Calculated properties

Compound & Space group & Functional & Volume per atom [Å³ per atom] & measured \\
\hline
Rb3NaCe3S8 & R-3m & r2SCAN+rVV10 & 29.4 & - \\
ordered Sr$_{0.5}$Ca$_{0.5}$La$_{7}$ & P4/mmm & r2SCAN & 40.0 & - \\
ZnRuSrP & P4/nmm & r2SCAN & 22.1 & - \\
Sn$_{2}$Co$_{3}$Zr$_{2}$ & R3m & r2SCAN & 16.9 & - \\
Y2FeIn8 & P4/mmm & r2SCAN & 23.4 & - \\
ZnAlMoO4 & Cmcm & r2SCAN+U & 11.3 & - \\
Mg$_{4}$BaGe$_{2}$Si & P4/mmm & r2SCAN & 23.3 & - \\
Sr3Cr2O8 & P-1 & r2SCAN+U & 13.9 & Sr3Cr2O8 (R-3m): volume = 13.89 Å³/atom (diffraction) \\